Calculated properties

PBEsol run on ScPd2Sn, (10-10)-oriented slab, ~12 Å thick, indexed on the ordered crystal's axes finished: unit-cell edge length a = 4.455 angstrom, b lattice parameter = 8.449 angstrom, average nearest-neighbor distance ⟨d_NN⟩ = 2.647 angstrom, vertical height h between the lowest and highest atoms = 10.04 angstrom
PBEsol run on Ag2GeS3 in Cc, Pb_Ag center (site 1 of 2), 1 out of 12 (remark: doubtful) finished: unit-cell edge length a = 6.691 angstrom
r²SCAN run on CuAlBr4 in P-42c finished: unit-cell edge length a = 5.768 angstrom, unit-cell edge length c = 10.55 angstrom [experiment: a = 5.732, c = 10.605 Å (single crystal, single-crystal X-ray diffraction)]
rVV10 run on AsP3 in R3m finished: unit-cell edge length a = 3.447 angstrom, unit-cell edge length c = 25.83 angstrom
r²SCAN+D3(BJ) run on As2Se3 in C2/m finished: unit-cell edge length a = 13.63 angstrom, b lattice parameter = 3.730 angstrom, unit-cell edge length c = 9.469 angstrom, crystallographic density D_x = 5.356 g/cc, average nearest-neighbor distance ⟨d_NN⟩ = 2.484 angstrom, angle β between the conventional lattice vectors a and c = 94.93 ° [experiment: a = 13.37, b = 3.73, c = 9.31 Å (powder, diffraction, on the paper's own axes); As2Se3 (amorphous): density = 4.63 g/cm³]
PBEsol run on TiTaAl, (10-10)-oriented slab, roughly 8 angstroms thick finished: unit-cell edge length a = 4.560 angstrom, b lattice parameter = 5.417 angstrom, average nearest-neighbor distance ⟨d_NN⟩ = 2.615 angstrom, vertical height h between the lowest and highest atoms = 6.599 angstrom
HSE06 run on Al5As4P in I-4 finished: unit-cell edge length a = 8.907 angstrom, unit-cell edge length c = 5.634 angstrom, crystallographic density D_x = 3.459 g/cc, average nearest-neighbor distance ⟨d_NN⟩ = 2.416 angstrom, P–neighbour distance averaged over the 4 closest atoms = 2.381 angstrom
PBEsol run on WMnNi2 in I4/mmm finished: unit-cell edge length a = 3.543 angstrom, unit-cell edge length c = 7.474 angstrom, crystallographic density D_x = 12.61 g/cc, average nearest-neighbor distance ⟨d_NN⟩ = 2.505 angstrom, minimum distance between any two atoms = 2.505 angstrom